compound & symmetry & case & functional & volume [Å³ per atom] & experimental value \\
\hline
ZrC2 & P6/mmm & - & LDA & 9.0 & - \\
LuSbS4 & C2/c & - & SevenNet-0 (machine-learned potential) & 22.5 & - \\
cubic NaK3ZrSe4 & P-43m, No. 215 & - & PET-OMat-S+D3(BJ) (machine-learned potential) & 51.4 & - \\
tetragonal InAl3Sb4 & I-42m, No. 121 & +2% (100) biaxial strain & PBEsol & 31.0 & - \\
monoclinic SrCa5O6 & C2/m, No. 12 & - & MACE-MPA-0+D3(BJ) (machine-learned potential) & 14.3 & - \\
orthorhombic Ru2PtNi & Pmm2, No. 25 & - & r²SCAN & 13.3 & - \\
rhombohedral CsLuS2 & R-3m, No. 166 & - & PBEsol & 26.7 & - \\
zinc-blende ZnSe & - & - & PBEsol & 22.4 & volume 22.76 Å³/atom (diffraction) \\
KTaO3 & R-3 & - & r²SCAN & 15.2 & KTaO3 (Pm-3m): volume 12.69 Å³/atom (298 K, diffraction) \\
rhombohedral Pb4SnSe2Te3 & R3m, No. 160 & -1.5% (0001) biaxial strain & r²SCAN & 31.6 & - \\
Ti2HfNbRu4 & P4/mmm & - & rev-vdW-DF2 & 15.3 & - \\
triclinic AlPS3Se & P1, No. 1 & - & MS-PBEl & 25.3 & - \\